{"compound": "O₄SiZr", "space_group": "Cmmm, orthorhombic", "system": "fixed TiSiO₄ cell", "method": "HSE03", "calculated minimum vertical band gap [eV]": 2.592}
{"compound": "AsNa₃", "space_group": "P6₃/mmc, hexagonal", "method": "AM05", "remark": "doubtful: it includes the strain energy of another functional's geometry", "enthalpy of formation [eV per atom]": -0.36, "experiment": "formation enthalpy -0.531 eV/atom (single crystal, 298.15 K)"}
{"compound": "N₄Nb₂TaV", "space_group": "P-6m2, hexagonal", "system": "P-6m2 ordering, 18% unlike pairs", "method": "r2SCAN meta-GGA", "ρ_calc [g/cm3]": 9.528, "average nearest-neighbour interatomic distance [angstrom]": 2.178}
{"compound": "KN₃", "space_group": "P4/mmm, tetragonal", "method": "DFT-LDA", "second-order elastic constant C44 [GPa]": -4.00}
{"compound": "B2 NbRu", "method": "DFT (PBEsol)", "remark": "without LO-TO splitting", "ω_max(Γ) [1/cm]": 128}
{"compound": "F₃HgRb", "space_group": "Pm-3m, cubic", "method": "HSE06@PBE", "calculated electronic band gap [eV]": 2.50}
{"compound": "Si", "space_group": "C2/m, monoclinic", "method": "PET-OMat-S (machine-learned potential)", "cell volume per atom [A^3/atom]": 21.2, "experiment": "Si (Fd-3m): volume 20.02 Å³/atom (298 K, diffraction)"}
{"compound": "GePb₂", "space_group": "Fm-3m, cubic", "method": "DFT (PBEsol)", "second-order elastic constant C44 [GPa]": 4.70, "ν (Hill average)": 0.434, "isotropic aggregate VP [km/s]": 2.465, "S-wave velocity of the polycrystalline material [km/s]": 0.842, "Debye temperature from elastic constants [K]": 92.17}
{"compound": "GeSSe", "space_group": "C2/m, monoclinic", "method": "PBE+D3", "enthalpy of formation [eV per atom]": -0.23}
{"compound": "Pt2GeSi", "space_group": "Pmc21", "system": "+1.6% uniaxial strain along [100]", "method": "rVV10", "average DOS within approximately ±0.2 eV of the Fermi level [states/eV per atom]": 0.238}
{"compound": "Mg4Ag3Au", "space_group": "Im-3m", "system": "-2.25% biaxial strain in the (001) plane", "method": "rSCAN", "average DOS within approximately ±0.2 eV of the Fermi level [states/eV per atom]": 0.268, "mean biaxial stress (tension positive) [GPa]": -1.586}
{"compound": "sphalerite-type CdSe", "method": "TPSS", "ν (Hill average)": 0.381, "isotropic aggregate VP [km/s]": 3.792, "S-wave velocity of the polycrystalline material [km/s]": 1.663, "Debye temperature from elastic constants [K]": 180.3, "experiment": "CdSe (P63mc): Poisson's ratio 0.37, longitudinal speed of sound 3.63 km/s, transverse speed of sound 1.54 km/s (single crystal, 300 K, piezoelectrically active shear mode), Debye temperature 182 K"}
{"compound": "Br₁₂Cs₄InNb", "space_group": "R-3m, rhombohedral", "method": "DFT (PBE)", "enthalpy of formation [eV per atom]": -1.43}
{"compound": "Cd₅SSe₂Te₂", "space_group": "R3m, rhombohedral", "method": "DFT (PBEsol)", "bulk modulus B0 [GPa]": 48}
{"compound": "MgO₃Si", "space_group": "C2/m, monoclinic", "system": "(100) in-plane biaxial strain of +3%", "method": "PBE0@PBE", "calculated minimum vertical band gap [eV]": 7.309, "experiment": "unstrained MgO3Si (enstatite, Pbca): band gap 8.8 eV (300 K, normal-incidence specular reflectance)"}
{"compound": "GeHfO4", "space_group": "Cmmm", "method": "SevenNet-l3i5 (machine-learned potential)", "polycrystalline shear modulus in the Voigt-Reuss-Hill approximation [GPa]": 107.5, "Hill-averaged Young's modulus [GPa]": 275.6, "ν (Hill average)": 0.282, "isotropic aggregate VP [km/s]": 6.748, "S-wave velocity of the polycrystalline material [km/s]": 3.721, "Debye temperature from elastic constants [K]": 551.3}
{"compound": "2H-Se₂W", "space_group": "P6₃/mmc, hexagonal", "method": "HSE06 hybrid DFT", "calculated electronic band gap [eV]": 1.44, "experiment": "band gap 1.3 eV (2H, time-resolved ARPES)"}
{"compound": "Janus SSeSn", "system": "(0001) in-plane biaxial strain of +1%", "method": "PBEsol+D3(BJ)", "cell volume per atom [A^3/atom]": 22.6}
{"compound": "C₄Mo₃Si₂Ti₃", "space_group": "P3m1, trigonal", "system": "(0001) in-plane biaxial strain of +1.6%, no out-of-plane cell relaxation", "method": "DFT (PBEsol)", "average nearest-neighbour interatomic distance [angstrom]": 2.206, "shortest center-to-vertex distance in the Ti coordination polyhedron [angstrom]": 2.101, "distance from titanium to the furthest atom in its first coordination sphere [angstrom]": 2.201}
{"compound": "GeIr₃Ni₃Si₂", "space_group": "P-6, hexagonal", "system": "(0001) in-plane biaxial strain of -0.75%", "method": "DFT (PBE)", "strain along the (0001) plane normal [%]": 0.894}
{"compound": "FeSi-type RuSi", "method": "HSE06@PBE", "remark": "doubtful: the step to a band edge, which was taken from another method's bands, may not hold here", "calculated minimum vertical band gap [eV]": 0.418, "experiment": "band gap 0.31 eV (activated resistivity)"}
{"compound": "ordered W₀.₅Mo₀.₅B₂", "space_group": "R-3m, rhombohedral", "system": "(10-10) in-plane biaxial strain of -0.75%", "method": "DFT-LDA", "average DOS within approximately ±0.4 eV of the Fermi level [states/eV per atom]": 0.276}
{"compound": "Ba₂BiO₆Ta", "space_group": "R-3, rhombohedral", "method": "SevenNet-l3i5 (machine-learned potential)", "remark": "doubtful: the cell is unstable against strain in DFT", "polycrystalline shear modulus in the Voigt-Reuss-Hill approximation [GPa]": 14.96, "Hill-averaged Young's modulus [GPa]": 43.17, "second-order elastic constant C11 [GPa]": 172.9, "second-order elastic constant C12 [GPa]": 130.2, "second-order elastic constant C13 [GPa]": 89.88, "second-order elastic constant C33 [GPa]": 168.2}
{"compound": "Fe₃NV", "space_group": "Pm-3m, cubic", "method": "optB88-vdW", "remark": "doubtful", "net spin moment [Bohr magnetons per atom]": 0.32}
{"compound": "I₃PbTl", "space_group": "Pm-3m, cubic", "system": "under 2 GPa", "method": "GW (G0W0 from PBE)", "calculated electronic band gap [eV]": 1.71, "experiment": "I3PbTl (Cmcm) at ambient pressure: band gap 2.25 eV (single crystal)"}
{"compound": "CO₆Si₂", "space_group": "C222, orthorhombic", "method": "r²SCAN+D3(BJ)-ATM", "electron effective mass m* [m0]": 0.54}
{"compound": "perovskite F₃FeK", "method": "r2SCAN meta-GGA", "remark": "not the ground state", "cell volume per atom [A^3/atom]": 13.8, "experiment": "volume 13.98 Å³/atom (diffraction)"}
{"compound": "Mo₃SSe₅", "system": "2D form, strained +1.5% along both in-plane axes", "method": "HSE06 hybrid DFT", "calculated electronic band gap [eV]": 1.78}
{"compound": "AlCoMnSi", "space_group": "F-43m, cubic", "system": "+1.5% uniaxial strain parallel to [111]", "method": "PET-OMat-S (machine-learned potential)", "softest optical mode frequency at q = 0 (negative if unstable) [1/cm]": 229.8}
{"compound": "O₄PSc", "space_group": "I-4, tetragonal", "method": "revPBE+D3(BJ)-ATM", "cell volume per atom [A^3/atom]": 18.9, "experiment": "O4PSc (I41/amd): volume 10.50 Å³/atom (diffraction)"}
{"compound": "AsClHg₂", "space_group": "P3m1, trigonal", "method": "PBE+D3(BJ)", "enthalpy of formation [eV per atom]": -0.11}
{"compound": "CNa₆Te", "space_group": "Pmmm, orthorhombic", "method": "PET-OMAD-S (machine-learned potential)", "remark": "without LO-TO splitting", "ω_max(Γ) [1/cm]": 314}